First-principles data

We ran PBEsol on Sn2ZrTiO6 (space group R3m) and found that its theoretical direct gap E_g,dir is 2.203 eV.
When Ag₂PdP₂O₇ (space group C2/c) (+1% biaxial strain in the (010) plane) is calculated with PBE, the theoretical direct gap E_g,dir is 1.191 eV.
We ran LDA (VWN) on ordered PbS₀.₁₂₅Se₀.₈₇₅ (space group Amm2) and found that its theoretical direct gap E_g,dir is 0.234 eV.
We ran PBE on yttrium borate (YBO₃) (space group R-3c) and found that its theoretical direct gap E_g,dir is 3.563 eV.
We ran HSE06@PBE on vacancy-ordered double perovskite Cs2SnCl6 (space group Fm-3m) (+2.4% uniaxial strain along [001]) and found that its theoretical direct gap E_g,dir is 3.944 eV. Measurements on unstrained Cs2SnCl6 (vacancy-ordered double perovskite, Fm-3m) find a band gap of 3.9 eV.
When anatase-type SnO2 (space group I41/amd) is calculated with HSE06, the theoretical direct gap E_g,dir is 3.656 eV. In the lab, SnO2 (P42/mnm) shows a band gap of 3.3 eV (powder, diffuse-reflectance absorption edge).
When ordered Hf₀.₂₅Zr₀.₂₅Ti₀.₅O₂ (space group C2/m) is calculated with HSE06, the theoretical direct gap E_g,dir is 3.652 eV.
We ran PBE0 on ordered AlAs₀.₅P₀.₅ (space group P-4m2) and found that its theoretical direct gap E_g,dir is 2.881 eV.
We ran B3LYP on InGaAlP₃ (space group P3m1) (on the lattice of InGaAlAs3) and found that its theoretical direct gap E_g,dir is 1.750 eV.
When Ga₅AlN₆ (space group R3) is calculated with PBE+D4, the theoretical direct gap E_g,dir is 2.088 eV.
We ran PBE on α-quartz germanium dioxide and found that its theoretical direct gap E_g,dir is 3.315 eV. When it is measured, the band gap is 6.6 eV (hexagonal, quartz type).
When cubic strontium fluoride is calculated with GW (G0W0@PBE), the theoretical direct gap E_g,dir is 10.40 eV.
When CaC2-type barium peroxide (+2% biaxial strain in the (110) plane) is calculated with GW (G0W0@PBE), the theoretical direct gap E_g,dir is 4.049 eV.
We ran PBE on lanthanum aluminate (LaAlO₃) (space group Pm-3m) (on the lattice of LaCrO3) and found that its theoretical direct gap E_g,dir is 3.437 eV. In experiments on unstrained LaAlO3 (R-3c), the band gap is 5.6 eV (single crystal, optical measurement).
When Ag2LiCl2Br (space group P3m1) is calculated with PBEsol, the theoretical direct gap E_g,dir is 1.682 eV.
We ran HSE06 on Hf3TiO8 (space group I-42m) and found that its theoretical direct gap E_g,dir is 5.203 eV.